ZnAs2 [P21/c] by harmonic phonons in HSE06 (as a correction to r2SCAN's) → HSE06 mean phonon frequency ⟨ω⟩ 172 cm⁻¹, HSE06 zero-point energy 32.0 meV/atom, lowest phonon frequency at cell-doubling wavevectors (HSE06, negative if imaginary) 40 cm⁻¹, highest phonon wavenumber from the HSE06 hybrid functional 278 cm⁻¹, HSE06 rms displacement of Zn along one axis at 0 K 0.04705 Å
Ca2Ti3O8 [C2/m] by Boltzmann equation in the hybrid HSE06 → HSE06 BTE fraction of phonon thermal conductivity arising from intermode tunneling at 300 K 24.34 %, max-to-min anisotropy ratio of the phonon thermal conductivity at 300 K from HSE06 BTE calculations 1.25, lattice thermal conductivity along the least conductive direction at 300 K (BTE, HSE06) 2.91 W/m-K, mean relative phonon linewidth at 300 K (BTE, HSE06) 6.85 %, κl,avg (HSE06, T = 300 K) 3.26 W/m-K
Mg2NiO8Ta2 [C2/c] by r2SCAN (remark: without scattering by spins) → a-axis lattice thermal conductivity at 300 K (r2SCAN, phonon BTE) 4.84 W/m-K, b-axis lattice thermal conductivity at 300 K from the Boltzmann transport equation with r2SCAN 5.05 W/m-K, c-axis lattice thermal conductivity at 300 K from the Boltzmann transport equation with r2SCAN 6.48 W/m-K, isotopically pure average lattice thermal conductivity at 300 K (r2SCAN, BTE) 5.48 W/m-K, lattice contribution to the thermal conductivity at 300 K, maximized over direction (Boltzmann equation, r2SCAN functional) 6.53 W/m-K
Th3OsSe2 [C2/m] by r2SCAN → bulk modulus B0 74 GPa
HfO4V [C2/m] by r2SCAN+U with the gap of HSE06, with independent particles → imaginary refractive index k of the film at 365 nm 0.14, film n at 365 nm 2.23
Ca2CoIn8(001) surface [P4/mmm] by r2SCAN → surface energy σ 0.63 J m⁻²
As4Te3 [R-3m] by r2SCAN+rVV10 → calculated bandgap energy 0.00 eV
Al9CaFe3 [C2/m], compare: mixture by PBEsol against the same mixture relaxed again → PBEsol energy relative to the mixture of competing phases 21 meV/atom
Lu3In5O12 [Ia-3d], (211) surface by r2SCAN (remark: may be polar) → surface energy σ 1.34 J m⁻²
beta-germanium telluride, non-spin-polarized by rev-vdW-DF2 → V/N 26.8 Å^3/atom; vs measured: GeTe (Fm-3m): volume 27.27 Å³/atom (diffraction)
GeO9V3 [C2/c] by r2SCANh → calculated minimum direct energy gap 1.36 eV, density 3.26 g/cm3, E_compound − E_competing phases 58 meV/atom
As16S17 [P1], (103) surface by r2SCAN+rVV10 → surface energy σ 0.16 J m⁻²